Within PBEsol, SrTeF6 (C2/m, monoclinic) (remark: without LO-TO splitting) is found to have a highest phonon wavenumber at q = 0 (without LO–TO splitting) of 553 1/cm.
ZnMoTi2 (Fm-3m, cubic) was studied in vdW-DF2 (remark: without LO-TO splitting), where its highest phonon wavenumber at q = 0 (without LO–TO splitting) equals 221 1/cm.
Within MACE-MPA-0 (machine-learned potential), WC-type MoP ([11-20], [1-100] shear strain component = +1.5%) (remark: without LO-TO splitting) is found to have a highest phonon wavenumber at q = 0 (without LO–TO splitting) of 231 1/cm. Experimentally, unstrained MoP (P-6m2) has a highest zone-centre phonon of 409 cm⁻¹ (single crystal, Raman at room temperature).
Within PET-OMAD-S (machine-learned potential), TaHfSi (P4/nmm, tetragonal) (remark: without LO-TO splitting) is found to have a highest phonon wavenumber at q = 0 (without LO–TO splitting) of 357 1/cm.
Within PBEsol, GaMn2C (C2/m, monoclinic) (remark: doubtful: it relaxed to a cell whose proportions differ from the given one's by over 8%; without LO-TO splitting) is found to have a highest phonon wavenumber at q = 0 (without LO–TO splitting) of 663 1/cm.
ScSbF6 (C2/m, monoclinic) (same cell size and shape as InSbF6) was studied in PBEsol (remark: without LO-TO splitting), where its highest phonon wavenumber at q = 0 (without LO–TO splitting) equals 576 1/cm.
Na3TeF (Pm-3m, cubic) (-2.4% (001) biaxial strain, out-of-plane dimension fixed) was studied in LDA (remark: without LO-TO splitting), where its highest phonon wavenumber at q = 0 (without LO–TO splitting) equals 312 1/cm.
Within HSE06, AuHfSc2 (P4/mmm, tetragonal) (remark: without LO-TO splitting) is found to have a highest phonon wavenumber at q = 0 (without LO–TO splitting) of 218 1/cm.